Computed values

DFT-PBE gives MnP2 in Pnnm a largest atomic moment of 0.98 μB, a magnetisation of 0.29 T, a size of the spin polarisation at Fermi level of 100 % and a lead of parallel spins over the best other order of 19.3 meV per magnetic atom.
DFT-PBE predicts that LiMn2O4 (lithium manganese oxide) in #160 has a density of 4.31 g/cm³ and a cohesive energy of 4.94 eV/atom. As measured, LiMn2O4 (spinel, Fd-3m) has a density of 4.1 g/cm³.
DFT-r2SCAN gives PbLa2S4 in #122 a shear modulus of 29 GPa and a Young's modulus of 77 GPa.
DFT-r2SCAN predicts that NbW2MoB4 in Amm2 has an energy of formation of -0.54 eV per atom.
DFT-HSE06 predicts that I2O5 in Cc has a calculated band gap of 3.80 eV.
r²SCAN+rVV10 predicts that TlBaCl5 in #15 has a net moment of 0.00 μB per atom.
r²SCAN+D4 gives SeBrF in #4 a density of 3.86 g/cm³ and an energy above competing phases of 223 meV/atom.
DFT-PBE gives LaSc(BO3)2 in P-31c a density of 4.14 g/cm³ and a cohesive energy of 7.00 eV/atom.
DFT-PBE gives Mo(OH)3 in #1 a largest atomic moment of 0.61 μB, a magnetisation of 0.00 T and a lead of parallel spins over the best other order of -756 meV per magnetic atom.
DFT-r2SCAN predicts that rock-salt SiC in Fm-3m (no spin) has a volume of 8.2 Å³ per atom. Measurements on SiC (24-layer polytype, R3m) find a volume of 10.37 Å³/atom (diffraction).
a learned potential predicts that Li2NbH7 in P1 has a height above the crystal of the lowest other structure that a search finds, as a learned potential alone relaxes both of 27 meV per atom.
DFT-r2SCAN gives IrPb in P6/mmm a volume of 21.4 Å³ per atom. Experiment gives IrPb (P63/mmc) a volume of 19.21 Å³/atom (diffraction).
DFT-HSE06 gives tetragonal lithium metaborate a calculated least direct gap of 9.29 eV. In the lab, LiBO2 (P21/c) shows an optical gap of 7.56 eV (vacuum-UV transmission cutoff).
DFT-HSE06 gives Cu2GaBS4 in #121 a volume of 16.4 Å³ per atom.
r²SCAN+rVV10 predicts that RbCrF4 in #127 has a largest atomic moment of 2.35 μB, a magnetisation of 0.00 T and a lead of parallel spins over the best other order of -12 meV per magnetic atom.
r²SCAN+rVV10 predicts that Hf3Ni3Sb4 in R3m has an energy of formation of -0.55 eV per atom.
r²SCAN+rVV10 predicts that AlReCl8 in Cmcm (remark: the magnetic order is undecided) has a net moment of 0.20 μB per atom.
AFQMC on cohesion (with the RPA's size correction) gives TlAgF6 in #2 a cohesive energy by AFQMC of 2.65 eV per atom and a share of the cohesive energy that comes from correlation of 57 %.
DFT-r2SCAN gives K3TlO3 in #14 an energy of formation of -1.24 eV per atom.
DFT-r2SCAN gives Ca3O(CN2)2 in #164 a volume of 14.1 Å³ per atom.
PBEsol+DMFT at 600 K with a fixed double counting, paramagnetic predicts that VSeS in #11 (double counting: fixed, kelvin: 600) has a paramagnet's gap by DMFT of 0.0 eV, a mass enhancement by DMFT of 1.7, an electronic heat capacity coefficient γ by DMFT, per formula unit of 17.3 mJ/(mol K²), a paramagnet's largest lasting local moment along one axis by DMFT of 0.7 μB and a largest instantaneous local moment along one axis by DMFT of 1.91 μB.
r²SCAN+rVV10 predicts that spinel Lu2CdSe4 (gap: HSE06, wavelength: 589, thickness: 500) has a calculated Kane energy of the transition across the least direct gap of 1.79 eV.
DFT-PBE predicts that MgB4 (magnesium tetraboride) in #62 has a bulk modulus of 159 GPa.
r²SCAN+rVV10 gives Pb3TeI4 in P-3m1 a density of 6.46 g/cm³, an energy above competing phases of 5 meV/atom and a cohesive energy of 2.87 eV/atom.
DFT-PBE predicts that RbKLiAlF6 in #216 has a volume of 13.4 Å³ per atom.
DFT-PBE gives LiH (lithium hydride) in #136 an energy of formation of -0.38 eV per atom. Measurements on LiH (NaCl type, Fm-3m) find a formation enthalpy of -91 kJ/mol, or -0.472 eV/atom (298 K).
DFT-r2SCAN gives Li5AsSe4 in #11 a density of 3.47 g/cm³, an energy above competing phases of 56 meV/atom and a cohesive energy of 3.14 eV/atom.
r²SCAN+rVV10 predicts that Ta8NbS in #129 has a volume of 17.6 Å³ per atom.
DFT-PBE gives BaTaS3 in #194 a net moment of 0.00 μB per atom.
r²SCAN+rVV10 predicts that NaIn5Se5S3 in #160 has a net moment of 0.00 μB per atom.
DFT-r2SCAN gives zeta-Fe2N-type ditungsten carbide a volume of 12.4 Å³ per atom.
r²SCAN+U predicts that LiNiVO4 (lithium nickel vanadate) in #74 (element: Li) has a mean binding energy of Li in the voids of 1.61 eV per atom, a mean voltage on filling with Li of 1.61 V, a swelling on filling with Li of -2.4 % and an energy above rivals once filled with Li of 118 meV per atom.